DFT results

crystal  symmetry  case  method  remark  ΔE$_f$ [eV per atom]  measured
Ba$_2$Mo$_3$O$_8$  C2/m  -  r2SCAN  -  -2.41  -
Al$_4$GeNi$_5$  P4/mmm  -  WC  doubtful: it includes the strain energy of another functional's geometry  -0.57  -
ClHOSr  P6$_3$mc  -  RPA@r2SCAN  -  -2.35  -
FePt$_3$  I4/mmm  -  MACE-MPA-0 (machine-learned potential)  -  -0.19  FePt3 (Pm-3m): formation enthalpy -82.6 kJ/mol (give or take 0.024)
CNNbTa  Cm  -  r2SCAN  -  -0.97  -
AgBaBiTe$_3$  P2$_1$/m  -  PET-MAD-S 1.6 (machine-learned potential)  -  -0.85  -
CsGeO  I4/mmm  -  LDA  doubtful: it includes the strain energy of another functional's geometry  -1.02  -
GeHgSr$_2$  P4/mmm  P4/mmm-type order, 67% pairs of dissimilar atoms  r2SCAN  -  -0.59  -
AsCoZr  P4/nmm  -  RPA@r2SCAN  -  -0.22  -
RhNi2Pt2  C2/m  -  LDA  doubtful: it includes the strain energy of another functional's geometry  0.02  -
K2ZrTaS6  Fm-3m  -  LDA  -  -1.25  -
Co$_3$SbSn$_2$  P4/mmm  -  LDA  doubtful: it includes the strain energy of another functional's geometry  0.18  -
BaH$_6$MgSr  P3m1  -  PBEsol  -  -0.50  -
S$_2$Se$_2$SnTi  P-1  -  rev-vdW-DF2  doubtful: it relaxed to a cell whose proportions differ from the given one's by over 8%  -0.79  -
AgCu$_2$GaTe$_4$  I-42m  -  N12  -  -0.10  -
Ag$_2$Hg$_7$  P-31m  -  PBEsol  -  0.05  -